compound; symmetry; system; theory; volume [A^3/atom]; experiment
orthorhombic perovskite calcium zirconium sulfide; -; -; r²SCAN+rVV10; 22.0; -
Li6MnCl8; Fm-3m; -; r²SCAN+U; 18.2; -
LaSnO; P4/nmm; -; HSE06+D3; 22.2; -
corundum-type V2O3; R-3c; -; r²SCAN+rVV10; 9.8; volume = 9.88 Å³/atom (diffraction)
ScHf3S6; C2/m; -; r²SCAN+rVV10; 19.8; -
Ti6AuSn; Pm-3; -; r2SCAN; 17.1; -
hexagonal molybdenum ditelluride; -; spin-paired calculation; r2SCAN; 27.0; MoTe2 (P63/mmc): volume = 24.96 Å³/atom (diffraction)
SmMnSi; P4/nmm; -; r2SCAN; 20.3; -
In2AsS; P4/mmm; -; r2SCAN; 22.4; -
YZr26P27; Fm-3m; -; r2SCAN; 18.7; -
Sc6Cu2O; P21/c; -; r2SCAN; 18.2; -
Lu24Cu7VO48; P1; -; r²SCAN+U; 12.2; -